zinc-blende AlAs in F-43m, at 3 GPa / HSE06@PBE / calculated E_g: 2.04 eV; vs experimental value: AlAs (F-43m) at ambient pressure: band gap = 2.16 eV (298 K)
c-boron phosphide, at 5 GPa / GFN1-xTB (tight binding) / directional harmonic mean hole mass ⟨1/m_h*⟩⁻¹: 0.241 mₑ
2H-silicon carbide in P6_3mc, at 4 GPa / PBEsol / volume: 10.2 Å³ per atom; vs experimental value: SiC (P63mc) at ambient pressure: volume = 10.34 Å³/atom (diffraction)
AlB2-type hafnium diboride, -1.6% uniaxial strain along [0001] / PBEsol / average transverse strain: 0.320 %
CaC2 in I4/mmm, +1.6% biaxial strain in the (100) plane / r2SCAN / lowest zone-centre optic mode frequency (negative when imaginary): 230.9 1/cm
BaSe in Fm-3m, on the lattice of BaS / PBE+D3(BJ) / calculated E_g: 1.69 eV; vs experimental value: unstrained BaSe (Fm-3m): band gap = 3.58 eV
MoSi2-type Ti2Pd / vdW-DF-cx / density of states within about 0.2 eV of the Fermi energy: 0.616 states/eV per atom / Fermi velocity averaged over the Fermi surface: 4.237 10⁵ m/s
Al3P2As in P3m1 / PET-OMAD-S (machine-learned potential) / G_H: 40.10 GPa / VRH-averaged elastic modulus E: 102.7 GPa / C11: 140.3 GPa / C12: 52.10 GPa / C13: 42.14 GPa / C33: 147.6 GPa
GaAlN2 in P4/mmm, -1.5% uniaxial strain along [110] / PET-OMat-S (machine-learned potential) / volume: 9.0 Å³ per atom
TaNbN in P3m1 / SevenNet-l3i5 (machine-learned potential) / G_H: 87.22 GPa / VRH-averaged elastic modulus E: 234.7 GPa / C11: 374.9 GPa / C12: 175.5 GPa / C13: 197.7 GPa / C33: 390.2 GPa
inverse perovskite Lu3InN / PET-OMAD-S (machine-learned potential) / E_f: -1.04 eV atom⁻¹
NbMoAlC in P-6m2 / SevenNet-0 (machine-learned potential) / volume: 14.2 Å³ per atom
PbGaSiH in P3m1 / PBE / E_f: 0.27 eV atom⁻¹
germanium-I / PET-MAD-S 1.6 (machine-learned potential) / volume: 23.0 Å³ per atom; vs experimental value: volume = 22.63 Å³/atom (298 K, diffraction)
rock-salt HfC in Fm-3m / r2SCAN / density of states within about 0.4 eV of the Fermi energy: 0.128 states/eV per atom / free-carrier plasma energy averaged over all directions: 3.670 eV / ρ_0λ averaged over transport directions: 27.97 10⁻¹⁶ Ω m²
NiAs-type NiBi in P63/mmc / PBEsol / density of states within about 0.2 eV of the Fermi energy: 0.636 states/eV per atom / Fermi velocity averaged over the Fermi surface: 6.206 10⁵ m/s / G_H: 44.16 GPa / VRH-averaged elastic modulus E: 116.3 GPa / C11: 154.6 GPa / C12: 76.77 GPa
ScAlN2 in R-3m, +1.6% biaxial strain in the (0001) plane, other dimensions held / PBEsol / electron effective mass m*: 0.36 mₑ
Mg3PbSe4 in Pm-3m / PBEsol / volume: 22.9 Å³ per atom
CuPt in P-6m2 / BLYP / ρλ along the c-axis: 15.20 10⁻¹⁶ Ω m²
tetragonal rutile tin dioxide, +1.5% biaxial strain in the (001) plane / PBEsol / a-axis lattice constant: 4.842 Å / cell length c: 3.181 Å / crystallographic density D_x: 6.710 g/cc / average nearest-neighbor distance: 2.071 Å / shortest Sn nearest-neighbour distance: 2.071 Å / largest Sn–ligand distance in the first coordination shell: 2.098 Å; vs experimental value: unstrained SnO2 (tetragonal, P42/mnm): a = 4.737, c = 3.185 Å, density = 6.85 g/cm³ (298 K)
TiCu2Al in Fm-3m / PET-OMAD-S (machine-learned potential) (remark: without LO-TO splitting) / ω_max(Γ): 282 1/cm
cubic zinc selenide, -1.6% uniaxial strain along [001] / Stillinger-Weber (force field) / volume: 22.7 Å³ per atom; vs experimental value: unstrained ZnSe (F-43m): volume = 22.76 Å³/atom (diffraction)
MgZnO2 in R-3m / PBE0@PBE / calculated E_g: 5.18 eV; vs experimental value: MgZnO2 (alloy, P63mc): band gap = 4.5 eV (film)
zinc-blende cadmium telluride in F-43m, at 3 GPa / r2SCAN / directional harmonic mean hole mass ⟨1/m_h*⟩⁻¹: 0.214 mₑ; vs experimental value: CdTe (zincblende, F-43m) at ambient pressure: hole mass = 0.66 m_e (77 K)
BaMg2Sb2 in P-3m1 / PET-MAD-S 1.6 (machine-learned potential) / volume: 32.5 Å³ per atom; vs experimental value: volume = 31.92 Å³/atom (diffraction)
La6AlInN2 in Fm-3m / PBE / polycrystalline shear wave velocity: 2.624 km/s / Θ_D (elastic): 289.0 K
SiO2 in Cc / PBEsol (remark: without LO-TO splitting) / ω_max(Γ): 1231 1/cm; vs experimental value: SiO2 (rutile (stishovite), P42/mnm): highest zone-centre phonon = 967 cm⁻¹ (Raman scattering)
zinc silicon nitride in P3m1, +1% biaxial strain in the (0001) plane / PBEsol+U / calculated E_g: 1.04 eV
Pd2AuCuSn in P3m1 / r2SCAN / ρλ along the c-axis: 11.93 10⁻¹⁶ Ω m²
K4BeP2 in R-3m / PBEsol / volume: 31.3 Å³ per atom; vs experimental value: volume = 32.36 Å³/atom (diffraction)
delafossite copper gallium oxide, +3.6% uniaxial strain along [0001] / HSEsol / calculated lowest direct band-gap energy E_dir: 3.421 eV; vs experimental value: unstrained CuGaO2 (Pna21): band gap = 1.47 eV (powder, diffuse reflectance absorption edge)
rock-salt scandium phosphide in Fm-3m / PBEsol / volume: 18.1 Å³ per atom; vs experimental value: volume = 18.74 Å³/atom (diffraction)